SCAN predicts that a (100) surface slab of PtMo (thickness ≈ 11 Å, indexed as {0001} in the underlying hexagonal cell, Re substituted for the outermost Mo) has a density of states N(E) averaged over approximately E_F ± 0.2 eV of 0.709 states/eV per atom. AM05 gives Mn2Ba2OSe2F2(100) (space group I4/mmm) (6.4-Å-thick slab) a work function Φ of 2.27 eV. HSEsol predicts that Sb2SeTe2 (space group Cm) has a theoretical bandgap of 0.34 eV. When Sb2SeTe2 (alloy, R-3m) is measured, the band gap is 0.42 eV (98 K, FTIR). DFT-LDA predicts that Ni5Y (space group P6/mmm) has a density of states N(E) averaged over approximately E_F ± 0.4 eV of 1.110 states/eV per atom, a spin polarization near the Fermi level of -4.68 % and a largest local magnetic moment (spin contribution) of 0.070 μ_B. DFT-LDA predicts that ScGe(001) (space group Cmcm) (16.8-Å-thick slab) (remark: doubtful: it includes the strain energy of another functional's geometry) has a γ_surf of 1.56 J/m2. DFT (PBEsol) predicts that the (11-20) surface of NbWMo (space group P3m1) (11.2 Å film) has a work function Φ of 4.59 eV. DFT (PBEsol) predicts that TiZrO4(001) (space group I41/a) (7.8-Å-thick slab) has an average nearest-neighbor distance ⟨d_NN⟩ of 1.883 Å, a film thickness measured between the outermost atomic centers of 7.026 Å and a shortest interatomic distance of 1.842 Å. DFT (r2SCAN) gives neutral In(Ga) (site 1 of 3) in GaInAs2 (space group P1) (24-site supercell, all Δμ = 0 relative to the elemental phases) (remark: doubtful) a defect formation enthalpy ΔH_f of 0.15 eV. DFT (PBEsol) predicts that rock-salt ZrN(001) (space group Fm-3m) (4.6-Å-thick slab) has an average nearest-neighbor distance ⟨d_NN⟩ of 2.220 Å, a film thickness measured between the outermost atomic centers of 2.321 Å and a shortest interatomic distance of 2.220 Å. DFT (PBE) predicts that alpha-Ta2C(10-10) (10.7-Å-thick slab) has a density of states N(E) averaged over approximately E_F ± 0.2 eV of 0.624 states/eV per atom. DFT (PBEsol) gives P(As) (4-fold site) in NiFeAs4 (space group R-3m) (site fraction 1/16) a density of states N(E) averaged over approximately E_F ± 0.4 eV of 0.572 states/eV per atom. DFT-LDA predicts that a neutral Re vacancy in ReSTe (space group I-4m2) (24-atom cell, from the pure elements) (remark: doubtful: it includes the strain energy of another functional's geometry) has a defect formation enthalpy ΔH_f of 2.42 eV. PBE+rVV10L gives neutral Ge(Zn) (site 2 of 2) in SnZn2GeO6 (space group R3) (40-site supercell, all Δμ = 0 relative to the elemental phases) (remark: doubtful: it includes the strain energy of another functional's geometry) a defect formation enthalpy ΔH_f of 1.90 eV. WC gives Hg2Cd3SeTe4(100) (space group I-4m2) (9.3-Å-thick slab) a CBM depth below vacuum of 4.11 eV. PET-OMat-S (machine-learned potential) predicts that Ni2ErYSb2 (space group P-4m2) has a formation energy referenced to the F-43m phases of ErNiSb and YNiSb of 0.245 meV per atom. DFT (PBE) gives chalcopyrite GaAgS2 an average volume per atom of 22.1 A^3/atom. Experimentally, it has a volume of 21.15 Å³/atom (diffraction). DFT (PBE) predicts that CdZrO3 (space group R3c) (remark: doubtful: it includes the strain energy of another functional's geometry) has a formation energy per atom of -2.44 eV atom⁻¹. DFT-LDA gives a two-dimensional crystal of Ga2TeSe (remark: doubtful) a CBM depth below vacuum of 4.33 eV. hybrid DFT (HSE06) gives RuTiO4 (space group Cmmm) a largest local magnetic moment (spin contribution) of 1.212 μ_B. DFT-LDA gives the (111) surface of L12 PdCu3 (space group Pm-3m) (4.3 Å film) a theoretical bandgap of 0.00 eV. As measured, bulk PdCu3 (Fm-3m) has a band gap of 0 eV (a metal, no gap). DFT (r2SCAN) predicts that a sheet of In2Sb2Te5Se (remark: doubtful: it includes the strain energy of another functional's geometry) has an alloy formation energy referenced to the corresponding InSbTe3 and InSbSe3 sheets of 20.24 meV per atom. PBE+D3 predicts that neutral V(Ge) (site 2 of 2) in SnGe2SiO8 (space group P2) (24 atoms per supercell) has a net magnetic moment of the simulation cell (spin only) of 4 μ_B and a largest local magnetic moment (spin contribution) of 0.740 μ_B. DFT (PBE) gives the (10-10) surface of wurtzite InP (space group P63mc) (7.3 Å film) an ionisation energy of 5.21 eV. In experiments on InP (F-43m), the ionisation energy is 5.7 eV (sum of gap and electron affinity). DFT (PBEsol) gives Na3P2NO6 (space group Imm2) a formation energy per atom of -1.50 eV atom⁻¹. DFT (PBEsol) predicts that TiTaC2 (space group R-3m) has an a of 3.096 Å, a lattice constant c of 30.21 Å, a ρ of 10.04 g cm⁻³, an average nearest-neighbor distance ⟨d_NN⟩ of 2.180 Å and a shortest interatomic distance of 2.160 Å. hybrid DFT (HSE06) gives Br(S) in Al2CS (space group R3m) (site fraction 1/7) a theoretical maximum bandgap in the neighbourhood of the Fermi energy of 1.496 eV and a theoretical electronic gap between occupied and empty levels of 0.000 eV. DFT (r2SCAN) predicts that neutral V(O) (next to 1 Ti) in TiZrBa2O6 (space group Cm) (30 atoms per supercell) (remark: doubtful: the moment doesn't fit the electron count, so bands are partly filled on this k-mesh) has a net magnetic moment of the simulation cell (spin only) of 1.876 μ_B and a largest local magnetic moment (spin contribution) of 0.307 μ_B. PBE+D3(BJ) predicts that neutral V(Se) in NbWS2Se2 (space group P-6m2) (24 atoms per supercell) has an average outward displacement of the defect's nearest neighbors of 0.121 Å and a maximum atomic displacement in the host lattice of 0.169 Å. HSE06@PBE predicts that N(O) (site 1 of 8) in SiO2 (space group P1) (site fraction 1/16) has a theoretical maximum bandgap in the neighbourhood of the Fermi energy of 3.346 eV, a theoretical electronic gap between occupied and empty levels of 3.116 eV, a net magnetic moment of the simulation cell (spin only) of 1 μ_B and a largest local magnetic moment (spin contribution) of 0.285 μ_B. In the lab, undoped SiO2 (phase not stated) shows a band gap of 9.0 eV (indirect). DFT (PBEsol) gives Zn4BeMgSe6 (space group P3m1) an a of 3.959 Å and a lattice constant c of 19.52 Å. HSE03 gives Ta2O5(010) (space group Cmmm) (19.5-Å-thick slab) a CBM depth below vacuum of 4.38 eV. Experiment gives Ta2O5 (phase not stated) an electron affinity of 3.3 eV. DFT (PBEsol) gives Zn5S3Te2(100) (space group C2) (17.8-Å-thick slab) an ionisation energy of 5.46 eV.